Simulation summary

## Mo2N (Pnnm), no spin
r2SCAN results
volume per atom: 12.2 Å³/atom
experiment: Mo2N (I41/amd): volume 11.76 Å³/atom (diffraction)

## cubic LiVRuSi (F$\bar{4}$3m)
r2SCAN results
volume per atom: 12.3 Å³/atom

## hexagonal LiGa$_{2}$ (P6$_{3}$/mmc)
r2SCAN results
volume per atom: 17.0 Å³/atom

## trigonal KGa$_{3}$Al$_{2}$SnP$_{6}$ (P3m1)
HSE06 results
volume per atom: 22.4 Å³/atom